Computed values

When Pb2RuTaO6 (space group P4/mmm, #123) is calculated with r2SCAN+SOC, the net magnetization is 0.1 μB/atom.
We ran LDA+SOC on CoSn (space group Pm-3m, #221) and found that its net magnetization is 0.3 μB/atom.
When Fe13Sn3 (space group Pm-3m, #221) is calculated with r²SCAN, the net magnetization is 2.1 μB/atom.
When Fe3Sn (space group P63/mmc, #194) is calculated with MS-PBEl, the net magnetization is 1.8 μB/atom. As measured, it has a net moment of 1.7 μB/atom (at 2 K, by SQUID magnetometry, on a single crystal).
We ran HSE12s on LaIrSbO6 (space group P312, #149) and found that its net magnetization is 0.1 μB/atom.
We ran r²SCAN on CuAlF6 (space group R-3, #148) and found that its net magnetization is 0.2 μB/atom.
When Ni8Al (space group I4/mmm, #139) is calculated with SCAN+rVV10, the net magnetization is 0.5 μB/atom.
We ran BEEF-vdW on Ru6Cd5P (space group Immm, #71) (pressure: 5 GPa) and found that its net magnetization is 0.2 μB/atom.
We ran PBEsol on LiMnPO5 (space group P-1, #2) and found that its net magnetization is 0.0 μB/atom.
When SmTlTe2 (space group R-3m, #166) is calculated with PBEsol+SOC, the net magnetization is 1.3 μB/atom.
We ran LAK on Ba2CoCuN (space group P4/mmm, #123) (keeping the Ba2CoAuN lattice) (remark: doubtful) and found that its net magnetization is 0.2 μB/atom.
We ran r²SCAN on WCrPt6 (space group Pmm2) and found that its net magnetization is 0.0 μB/atom.